First-principles data

* Sr<sub>12</sub>BiTa<sub>7</sub>O<sub>32</sub> (P1, #1): HSE06 volume 15.6 Å³/atom
* Li<sub>8</sub>Zr<sub>7</sub>N<sub>12</sub> (C2/m, #12): r2SCAN volume 10.8 Å³/atom
* aluminium titanate (C2/m, #12): r2SCAN volume 11.1 Å³/atom
* Ca<sub>4</sub>PrTb<sub>3</sub>Al<sub>4</sub>Te<sub>16</sub> (P1, #1): r²SCAN+rVV10 volume 35.4 Å³/atom
* aluminum antimonate (P2<sub>1</sub>2<sub>1</sub>2, #18): r²SCAN+rVV10 volume 10.0 Å³/atom
* molybdic oxide (I-42d, #122): r2SCAN volume 16.9 Å³/atom; vs observed: MoO3 (Pnma): volume = 12.69 Å³/atom (diffraction)
* BaBi<sub>3</sub> (Pm-3m, #221): r²SCAN+rVV10 volume 33.4 Å³/atom
* BaFeN<sub>2</sub> (Cmce, #64): r2SCAN volume 15.8 Å³/atom
* Zr<sub>10</sub>InGa<sub>3</sub>C<sub>6</sub>Sb (P3m1, #156): PBEsol volume 16.6 Å³/atom
* Ta7Nb12N20 (P-6m2): PBEsol volume 10.6 Å³/atom
* AlTi9N12 (C2/m): r2SCAN volume 10.0 Å³/atom
* Pt<sub>2</sub>CuGa (I4/mmm, #139): r2SCAN volume 13.9 Å³/atom
* KAg<sub>2</sub>PaTe<sub>4</sub> (C2/m, #12): r2SCAN volume 33.4 Å³/atom
* Ga<sub>4</sub>GeSb<sub>2</sub>Te (I-42m, #121): r²SCAN+rVV10 volume 27.3 Å³/atom
* KPtSe2 (I4/mmm): r²SCAN+rVV10 volume 27.8 Å³/atom
* Mg2Hf5O12 (P-1): r2SCAN volume 11.5 Å³/atom